Task: estimate the SevenNet-0 (machine-learned potential) result for MgZnSe$_2$ (Pmn2$_1$, orthorhombic).
Answer: Hill-averaged shear modulus G$_H$ 20.14 GPa, aggregate Young's modulus Y (VRH) 53.45 GPa, Poisson's ratio ν$_H$ in the Hill approximation 0.327, longitudinal wave speed c$_L$ in a polycrystal 4.391 km/s, polycrystalline shear wave velocity 2.226 km/s and elastic Debye temperature θ$_D$ 253.1 K

Task: estimate the r²SCAN result for CaMg$_5$Cu$_2$ (Immm, orthorhombic).
Answer: ΔH$_f$ 0.0 eV/atom

Task: estimate the HSE06 result for a Hf$_6$Sn$_2$Ge(10$\bar{1}$0) slab (P$\bar{6}$2m, hexagonal) (6.5 Å thick film) (remark: doubtful: it includes the strain energy of another functional's geometry).
Answer: surface energy σ 2.0 J m⁻²

Task: estimate the HSE06 result for Ni$_5$PbAs (P4/mmm, tetragonal).
Answer: electronic density of states near the Fermi level (within about 0.4 eV) 0.388 states/eV per atom

Task: estimate the SCAN+rVV10 result for La$_3$Pd$_5$Si (C2/m, monoclinic).
Answer: electronic density of states near the Fermi level (within about 0.4 eV) 0.477 states/eV per atom

Task: estimate the HSE06 result for Ca$_4$GeS$_5$ (I4, tetragonal).
Answer: onset of the high-absorption region (α ≥ 10/μm) 3.362 eV, reflectance (589 nm) 17.99 %, refractive index at a wavelength of 589 nm 2.473, extinction coefficient at 589 nm 0.000, refractive index at a wavelength of 193 nm 1.848 and extinction coefficient at 193 nm 1.589

Task: estimate the r2SCAN+D3(BJ)+SOC result for a Ba$_2$CdB$_2$O$_6$(100) slab (C2/m, monoclinic) (8.5 Å thick film).
Answer: ionization potential (IP) 4.3 eV

Task: estimate the AM05 result for Te$_\text{Bi}$ (site 1 of 2) in KNaMg$_2$Bi$_2$ (P4mm, tetragonal) (1-in-8 replacement).
Answer: theoretical largest eigenvalue gap in the neighborhood of the Fermi level 0.223 eV and theoretical HOMO-LUMO energy gap ΔE$_{HL}$ 0.000 eV

Task: estimate the HSE06 result for CsSnSb (P6$_3$mc, hexagonal).
Answer: theoretical band gap E$_g$ 0.6 eV

Q: What does HSEsol give for AgAlSe$_2$ (P3m1, trigonal) (remark: doubtful: the cells may differ in a second way, such as a distortion that only some of them made, so their differences needn't come from the stated change)?
A: The theoretical band gap E$_g$ is 1.8 eV.
As measured, AgAlSe2 (I-42d) has a band gap of 2.5 eV.

Task: estimate the LDA result for a TiPd$_2$(001) slab (I4/mmm, tetragonal) (8.6 Å thick film).
Answer: electronic density of states near the Fermi level (within about 0.2 eV) 0.966 states/eV per atom

Task: estimate the PBEsol result for a SrAg$_2$Te$_2$(110) slab (C2/c, monoclinic) (9.7 Å thick film).
Answer: ionization potential (IP) 4.4 eV

Task: estimate the r²SCAN result for Sc$_2$Mo$_2$C$_3$ (C2/m, monoclinic).
Answer: lattice parameter a 10.98 Å, lattice constant b 3.202 Å, c-axis lattice parameter 5.478 Å, volumetric mass density 5.768 g/cm^3, mean nearest-neighbour distance 2.125 Å and interaxial angle β in the conventional cell 108.2 °

Task: estimate the r²SCAN result for MoGa$_5$ (C2/c, monoclinic).
Answer: electronic density of states near the Fermi level (within about 0.4 eV) 0.249 states/eV per atom

Q: What does r2SCAN+SOC give for a BaCaF$_2$(10$\bar{1}$0) slab (R$\bar{3}$m, rhombohedral) (5.0 Å thick film)?
A: The surface energy σ is 0.6 J m⁻².

Q: What does HSE06 give for a Co$_8$Au(001) slab (I4/mmm, tetragonal) (3.5 Å thick film)?
A: The theoretical band gap E$_g$ is 0.0 eV.